Calculated properties

When Co$_2$FeO$_4$ (Imma) is calculated with DFT (r2SCAN), the a-axis lattice constant is 5.787 Å, the b lattice parameter is 5.859 Å and the cell parameter along the c axis is 8.255 Å. We ran DFT-PBEsol on As substituting for Ge in Si6C5Ge (P1) (1 in 4) and found that its a-axis lattice constant is 3.127 Å, its b lattice parameter is 6.482 Å, its cell parameter along the c axis is 7.240 Å, its mean distance between the dopant and its 4 nearest neighbours is 2.279 Å and its volume change per atom is -0.246 %. When K2TaBiO6 (Fm-3m) is calculated with DFT-PBE, the a-axis lattice constant is 8.250 Å. We ran DFT-PBEsol on Zn$_2$CdMgO$_4$ (Pm) and found that its a-axis lattice constant is 5.666 Å, its b lattice parameter is 3.316 Å and its cell parameter along the c axis is 5.714 Å. When substitutional sulfur on the nitrogen site (S$_{N}$) (next to 2 Ge and 1 Si) in SiGe$_5$N$_8$ (I-4) (12.5% S doping) is calculated with DFT (r2SCAN), the a-axis lattice constant is 7.077 Å, the cell parameter along the c axis is 6.837 Å, the mean distance between the dopant and its 3 nearest neighbours is 2.221 Å and the volume change per atom is 11.16 %. When substitutional arsenic on the selenium site (As$_{Se}$) in PtSeTe (P3m1) (1 in every 9 substituted) is calculated with PBE+D3(BJ), the a-axis lattice constant is 3.919 Å, the cell parameter along the c axis is 4.889 Å, the mean distance between the dopant and its 3 nearest neighbours is 2.571 Å and the volume change per atom is -0.612 %. We ran DFT-PBE on CuPt-ordered Ga2PAs (R3m) and found that its a-axis lattice constant is 3.979 Å and its cell parameter along the c axis is 19.51 Å. When BiSbSTe$_2$ (C2/m) is calculated with PBE+D3(BJ), the a-axis lattice constant is 19.51 Å, the b lattice parameter is 4.192 Å, the cell parameter along the c axis is 7.277 Å, the density ρ is 6.950 g/cm³, the ⟨d$_{NN}$⟩ is 2.951 Å and the lattice angle β of the conventional cell is 97.05 degrees. When In substituting for Ti in Ti (Fm-3m) (1 in 27) is calculated with DFT-PBE, the a-axis lattice constant is 4.121 Å, the mean distance between the dopant and its 12 nearest neighbours is 2.974 Å and the volume change per atom is 1.202 %. When substitutional potassium on the strontium site (K$_{Sr}$) in Al$_2$SrSi$_2$ (P-3m1) (1 in every 6 substituted) is calculated with DFT-PBE, the a-axis lattice constant is 4.189 Å, the cell parameter along the c axis is 7.570 Å, the mean distance between the dopant and its 6 nearest neighbours is 3.246 Å and the volume change per atom is 0.976 %. We ran DFT-PBE on Ga substituting for Ge in Zn2SnGeN4 (Pc) (1 in 4) and found that its a-axis lattice constant is 5.408 Å, its b lattice parameter is 5.717 Å, its cell parameter along the c axis is 8.555 Å, its mean distance between the dopant and its 4 nearest neighbours is 1.958 Å and its volume change per atom is 0.235 %. We ran DFT-PBEsol on Rb$_2$BrI (P4/mmm) and found that its a-axis lattice constant is 5.016 Å, its cell parameter along the c axis is 7.094 Å, its density ρ is 3.515 g/cm³, its ⟨d$_{NN}$⟩ is 3.547 Å and its separation of the closest pair of atoms is 3.547 Å. When MnP-type PtSi is calculated with DFT-PBEsol, the a-axis lattice constant is 5.585 Å, the b lattice parameter is 3.607 Å, the cell parameter along the c axis is 5.913 Å, the density ρ is 12.44 g/cm³, the ⟨d$_{NN}$⟩ is 2.421 Å and the separation of the closest pair of atoms is 2.421 Å. Experiment gives PtSi (Pnma) a = 5.595, b = 3.603, c = 5.932 Å (diffraction, on the paper's own axes) and a density of 12.4 g/cm³ (MnP type). When Cd2SSe (R3m) is calculated with DFT-PBEsol, the a-axis lattice constant is 4.212 Å and the cell parameter along the c axis is 20.67 Å. When C substituting for N in willemite-II Si3N4 (I-43d) (1 in 16) is calculated with DFT-PBEsol, the a-axis lattice constant is 6.483 Å, the mean distance between the dopant and its 3 nearest neighbours is 1.823 Å and the volume change per atom is 1.198 %. We ran DFT-PBEsol on substitutional zirconium on the tantalum site (Zr$_{Ta}$) in Ta$_2$O$_5$ (Cmmm) (1 in every 8 substituted) and found that its a-axis lattice constant is 3.860 Å, its b lattice parameter is 13.09 Å, its cell parameter along the c axis is 3.872 Å, its mean distance between the dopant and its 6 nearest neighbours is 2.081 Å and its volume change per atom is 1.403 %. We ran PBE+D3(BJ) on substitutional selenium on the chlorine site (Se$_{Cl}$) in TiZrCl$_6$ (P-31m) (5.56% Se doping) and found that its a-axis lattice constant is 6.290 Å, its cell parameter along the c axis is 5.900 Å, its mean distance between the dopant and its 2 nearest neighbours is 2.485 Å and its volume change per atom is 0.860 %. When Bi$_2$ZnTe$_4$ (R-3m) is calculated with rev-vdW-DF2, the a-axis lattice constant is 4.332 Å, the cell parameter along the c axis is 40.58 Å, the density ρ is 7.507 g/cm³, the ⟨d$_{NN}$⟩ is 3.004 Å and the average layer-to-layer distance is 13.53 Å. We ran DFT-PBE on MoWNb$_2$ (Cmm2) and found that its a-axis lattice constant is 3.225 Å, its b lattice parameter is 4.581 Å, its cell parameter along the c axis is 9.144 Å, its density ρ is 11.44 g/cm³, its ⟨d$_{NN}$⟩ is 2.748 Å and its separation of the closest pair of atoms is 2.703 Å. When substitutional carbon on the nitrogen site (C$_{N}$) (site 2 of 4) in InAlSc$_2$N$_4$ (Pmm2) (1 in every 16 substituted) is calculated with DFT (LDA) (remark: doubtful: the cells may differ in a second way, such as a distortion that only some of them made, so their differences needn't come from the stated change), the a-axis lattice constant is 3.122 Å, the b lattice parameter is 4.460 Å, the cell parameter along the c axis is 6.174 Å, the mean distance between the dopant and its 6 nearest neighbours is 2.187 Å and the volume change per atom is 0.776 %. We ran DFT-PBEsol on substitutional molybdenum on the zirconium site (Mo$_{Zr}$) in ZrCo$_2$Si$_2$ (I4/mmm) (1 in every 5 substituted) and found that its a-axis lattice constant is 3.669 Å, its cell parameter along the c axis is 9.615 Å, its mean distance between the dopant and its 16 nearest neighbours is 2.923 Å and its volume change per atom is -1.611 %. When substitutional tin on the bismuth site (Sn$_{Bi}$) (site 2 of 2) in GeBi$_2$Sb$_2$Te$_7$ (P3m1) (1 in every 6 substituted) is calculated with rev-vdW-DF2, the a-axis lattice constant is 4.328 Å, the cell parameter along the c axis is 23.74 Å, the mean distance between the dopant and its 6 nearest neighbours is 3.150 Å and the volume change per atom is -0.717 %. We ran DFT-PBEsol on rock-salt GaTe (Fm-3m) and found that its a-axis lattice constant is 5.799 Å. We ran DFT (r2SCAN) on substitutional manganese on the boron site (Mn$_{B}$) in GaBNP (Pmn2$_1$) (1 in every 8 substituted) and found that its a-axis lattice constant is 3.232 Å, its b lattice parameter is 5.624 Å, its cell parameter along the c axis is 5.332 Å, its ⟨d$_{NN}$⟩ at the dopant site is 1.910 Å and its volume change per atom is 3.525 %. We ran rev-vdW-DF2 on substitutional selenium on the tellurium site (Se$_{Te}$) (3-fold site) in SnSb$_2$S$_2$Te$_2$ (R3m) (1 in every 8 substituted) and found that its a-axis lattice constant is 4.143 Å, its cell parameter along the c axis is 39.25 Å, its mean distance between the dopant and its 3 nearest neighbours is 2.804 Å and its volume change per atom is -0.871 %. When Ti$_2$ZrPb$_3$O$_9$ (Pm) is calculated with DFT-PBEsol, the a-axis lattice constant is 5.793 Å, the b lattice parameter is 3.961 Å, the cell parameter along the c axis is 8.934 Å, the density ρ is 7.998 g/cm³, the ⟨d$_{NN}$⟩ is 2.019 Å and the lattice angle β of the conventional cell is 105.3 degrees. When substitutional bismuth on the germanium site (Bi$_{Ge}$) in GeSb$_2$Te$_4$ (R-3m) (1 in every 4 substituted) is calculated with DFT (r2SCAN), the a-axis lattice constant is 4.348 Å, the cell parameter along the c axis is 39.20 Å, the mean distance between the dopant and its 6 nearest neighbours is 3.123 Å and the volume change per atom is 2.353 %. We ran DFT-PBEsol on In$_5$Ag$_2$ (C2/m) and found that its a-axis lattice constant is 10.08 Å, its b lattice parameter is 4.339 Å, its cell parameter along the c axis is 7.206 Å, its density ρ is 8.449 g/cm³, its ⟨d$_{NN}$⟩ is 3.056 Å and its lattice angle β of the conventional cell is 99.96 degrees. We ran PBE+D3(BJ) on TaWS3Se (C2/m) and found that its a-axis lattice constant is 25.01 Å, its b lattice parameter is 3.263 Å, its cell parameter along the c axis is 5.654 Å, its density ρ is 7.965 g/cm³, its ⟨d$_{NN}$⟩ is 2.446 Å and its lattice angle β of the conventional cell is 102.6 degrees. When substitutional copper on the lithium site (Cu$_{Li}$) in Ag$_3$Li (P6$_3$/mmc) (16.7% Cu doping) is calculated with DFT (r2SCAN), the a-axis lattice constant is 5.700 Å, the cell parameter along the c axis is 4.671 Å, the mean distance between the dopant and its 12 nearest neighbours is 2.834 Å and the volume change per atom is -0.956 %. We ran DFT (r2SCAN) on substitutional palladium on the gold site (Pd$_{Au}$) in L21 InAu$_2$Lu (1 in every 16 substituted) and found that its a-axis lattice constant is 6.851 Å, its mean distance between the dopant and its 8 nearest neighbours is 2.943 Å and its volume change per atom is -0.498 %. When InScYN$_3$ (Imm2) ((100) biaxial strain, ε$_∥$ = -1%) is calculated with DFT-PBE, the a-axis lattice constant is 3.311 Å, the b lattice parameter is 3.363 Å and the cell parameter along the c axis is 14.03 Å.